DFT results

Formula & Symmetry & Method & Atomic volume [Å³/atom] & experiment \\
\hline
hexagonal Fe12U2P7 & P-6, No. 174 & r²SCAN & 12.1 & - \\
trigonal Ce2CsCl6 & P-31m, No. 162 & r2SCAN+U & 40.4 & - \\
orthorhombic InAuPt14 & Amm2, No. 38 & r²SCAN & 15.7 & - \\
orthorhombic AuCeFrTe3 & Cmcm, No. 63 & r2SCAN+rVV10 & 36.2 & - \\
YMg2Si2 & I4/mmm & r²SCAN & 20.1 & - \\
tetragonal CuNi4La2P3 & P-4m2, No. 115 & r²SCAN & 15.4 & - \\
VCrNiIr & Pmmm & r²SCAN & 12.6 & - \\
rhombohedral GaAg6 & R-3m, No. 166 & r²SCAN & 17.1 & - \\
monoclinic Co2Sc3Ge4 & C2/m, No. 12 & r²SCAN & 16.5 & - \\
orthorhombic Ni3Nb2B2 & Cmmm, No. 65 & r²SCAN & 11.1 & - \\
CsZnInI4 & P21/m & r2SCAN+rVV10 & 41.0 & - \\
ScCo2Ga & Fm-3m & r²SCAN & 13.3 & - \\
orthorhombic SnBa2S4 & Ama2, No. 40 & r2SCAN+rVV10 & 29.9 & SnBa2S4 (Pna21): volume 29.54 Å³/atom (diffraction) \\
orthorhombic Al5Rh6Ni & Cmmm, No. 65 & r²SCAN & 13.1 & - \\
monoclinic PtLi5O5 & C2/m, No. 12 & r²SCAN & 9.4 & - \\
tetragonal Sc2BaP2 & I4/mmm, No. 139 & r2SCAN+rVV10 & 25.1 & - \\